First-principles data

* SrPt3In2 in P6/mmm: HSE06 incompressibility 115 GPa
* PtVTe3S in P3m1, #156: rVV10 incompressibility 45 GPa
* TiSiO4 in I-4, #82: PBEsol incompressibility 108 GPa
* CuGaO2 in C2/m, #12: PET-OMAD-S (machine-learned potential) incompressibility 162 GPa; vs experimental value: CuGaO2 (delafossite, R-3m): bulk modulus = 202 GPa (powder)
* Rh2CdIn3 in Fmmm, #69: MACE-MPA-0 (machine-learned potential) incompressibility 82 GPa
* NbRuO4 in Cmmm, #65: PBEsol incompressibility 258 GPa
* ZrNbVN3 in Cm: PBEsol incompressibility 293 GPa
* ordered MgSe0.6Te0.4 in Imm2, #44: PET-OMAD-S (machine-learned potential) incompressibility 40 GPa
* Cd5HgSe3Te3 in P3m1, #156: PBEsol incompressibility 45 GPa
* RhIr2Mg3 in P4/mmm, #123: HSE06 incompressibility 148 GPa
* In3Al2P3N2 in R3m, #160: PBEsol incompressibility 89 GPa
* BaCd2O3 in P-3m1, #164: PBEsol incompressibility 113 GPa
* Ru2Al2Ge in P-3m1, #164: PBEsol incompressibility 174 GPa
* Ca4NPSe in Cmcm, #63: PBEsol incompressibility 60 GPa
* Mg2Y2AgAu3 in I4mm: PBEsol incompressibility 83 GPa
* Hf3TaP4 in P3m1: SevenNet-l3i5 (machine-learned potential) incompressibility 151 GPa
* Au4Cu in I4/mmm: EAM (force field) incompressibility 154 GPa
* CuZnIn in F-43m, #216: HSE06 incompressibility 70 GPa
* ordered Mg2NCl0.5I0.5 in R-3m, #166: PET-OMat-S (machine-learned potential) incompressibility 75 GPa
* Ta6CN5 in P-6m2, #187: PET-OMat-S (machine-learned potential) incompressibility 331 GPa
* Na3HgF6 in R3, #146: PET-MAD-S 1.6 (machine-learned potential) incompressibility 45 GPa
* Rb2Cs2HgP2 in R-3m, #166: PBEsol incompressibility 15 GPa
* TaNb2MoP4 in P3m1, #156: PBEsol incompressibility 212 GPa
* MgAs2 in I4122, #98: LDA incompressibility 44 GPa